Simulation summary

## Ge2SSe [Pmn21]
LDA results
bulk modulus: 41 GPa

## trigonal Cs₃Sb₂Br₉, -1% uniaxial strain along [1-100]
HSE06 results
computed band gap: 2.59 eV
experiment: unstrained Cs3Sb2Br9 (layered vacancy-ordered perovskite, P-3m1): optical gap 2.5 eV (powder, UV-vis reflectance)

## Mg18FeCo4Ni3 [Cm]
PBE results
largest spin moment on one atom: 2.420 μB

## CoZrN2Cl [F222], +2.4% biaxial strain in the (001) plane
PBEsol results
density of states within about 0.4 eV of the Fermi level: 0.570 states/eV per atom
largest spin moment on one atom: 1.729 μB
mean in-plane stress, positive in tension: 2.780 GPa